First-principles data

- MgCN3H3 (space group P63/m): a hybrid's calculation of manganese's light (HSE06 ΔSCF on r2SCAN+U's structure, scaled to measurement) photon energy of Mn(II) emission 1.38 eV
- Si12CO24 (space group P1), no spin: r2SCAN average volume per atom 18.1 Å³ per atom
- As2Se3 (space group R-3m): the study of doping limits (r2SCAN+rVV10, against HSE06's band edges) E_CBM − E_pin for n-type doping 0.72 eV, p-type Fermi level limit above Ev 0.27 eV
- Zr3As (zirconium arsenide) (space group P42/n), (110)-oriented surface: r2SCAN+rVV10 specific surface energy 1.90 J/m^2
- CaThMn4Ge4 (calcium thorium manganese germanide) (space group Cmmm): r2SCAN magnetization M 0.00 μ_B/atom
- NaInGe2O6 (space group C2/c): HSE06 theoretical Eg 4.40 eV
- Cu3Ni4ZrO12 (copper nickel zirconium oxide) (space group Im-3): r2SCAN D_calc 6.49 g/cm^3, formation energy ΔEcp relative to the most competing phases 52 meV per atom, crystal binding energy relative to isolated atoms 4.80 eV atom⁻¹, electronic density of states at the Fermi level N(EF) 0.20 per eV per atom
- Gd-Zn compound Gd2Zn (space group I4/mmm): r2SCAN average volume per atom 26.6 Å³ per atom
- CdGaSbTe (space group R3m), (01-18)-oriented surface: r2SCAN+rVV10 specific surface energy 0.49 J/m^2
- Mg8Cd8OTe8Se7 (space group P1): HSEsol magnetization M 0.00 μ_B/atom
- RuAl15Bi8As8 (space group C2): r2SCAN+rVV10 elastic shear modulus 31 GPa, elastic modulus (E) 79 GPa
- MnAl7W12O48 (manganese aluminum tungsten oxide) (space group P1): HSE06 theoretical Eg 3.20 eV
- La5BiAs4 (lanthanum bismuth arsenide) (space group R-3m): r2SCAN+rVV10 bulk modulus 67 GPa
- Ba2ZnF6 (barium zinc fluoride) (space group I4/mmm): an estimate of Ce³⁺'s light (r2SCAN+U ΔSCF and a learned potential's force constants) estimated Stokes shift of the Ce³⁺ emission 0.48 eV, estimated spectral width of each of the two luminescence bands of trivalent cerium at 300 K 273 meV
- Fe-Ga compound Fe7Ga3 (space group C2/m), (310)-oriented surface: r2SCAN specific surface energy 1.92 J/m^2
- CaYCu4Si4 (calcium yttrium copper silicide) (space group P4/mmm): fully quasi-harmonic phonons in HSE06 (with r2SCAN's k-mesh correction) HSE06 fully quasi-harmonic mean linear CTE at 300 K 13.7 ppm/K
- Sr2Ga2O5 (space group Pbca), (100) surface: r2SCAN specific surface energy 1.00 J/m^2
- Y4Ge3 (space group I-43d): RPBE (remark: −2.27 eV and −2.43 eV on other faces) adsorption energy of OH calculated with the RPBE functional -2.12 eV
- Sr2Hf7O16 (strontium hafnium oxide) (space group R-3): r2SCAN single-particle level of the hole polaron measured from the VBM 1.81 eV, self-trapping energy EST of a hole 0.62 eV, energy level above the VBM of a hole self-trapped on O 1.81 eV
- Bi3Sb (space group R3m), neutral Bi vacancy, Bi-rich: r2SCAN formation energy E_f 1.44 eV
- Sr-Ir-Al compound Sr2IrAl (space group Amm2): r2SCAN formation energy per atom -0.37 eV atom⁻¹
- Hf-Ir-Zn compound HfIrZn (space group Cmcm): r2SCAN, from the Fermi surface directionally averaged Drude plasma energy 5.11 eV
- Ti2InN (space group P63/mmc), (10-10) surface: LDA specific surface energy 1.81 J/m^2
- CsTlO (cesium thallium oxide) (space group C2/m), (310)-oriented surface: r2SCAN specific surface energy 0.21 J/m^2
- Ba8Sr8ZrTi15O48 (space group Imm2): r2SCANh theoretical Eg^SOC 3.14 eV, D_calc 5.62 g/cm^3, formation energy ΔEcp relative to the most competing phases 15 meV per atom
- Mn-Ga compound Mn9Ga7 (space group P4mm): r2SCAN bulk modulus 94 GPa
- Mg2Rh3In (space group P-3m1): r2SCAN average volume per atom 15.3 Å³ per atom
- Sc2BiSe (scandium bismuth selenide) (space group P63/mmc), (10-11)-oriented surface: r2SCAN specific surface energy 0.79 J/m^2
- Mg7In8SnSe16S4 (space group P3m1): HSE06+D3 magnetization M 0.00 μ_B/atom
- PbGeS2 (space group P21/m), (001) surface: r2SCAN+rVV10 (remark: about 1.3 eV more on a face of like energy) semilocal ionization energy 4.12 eV, electron affinity χ from a semilocal functional 2.89 eV
- Cr7RuN16 (chromium ruthenium nitride) (space group P-6m2): r2SCAN formation energy per atom -0.21 eV atom⁻¹
- Ba3Tc2O8 (space group R-3m): r2SCAN average volume per atom 16.8 Å³ per atom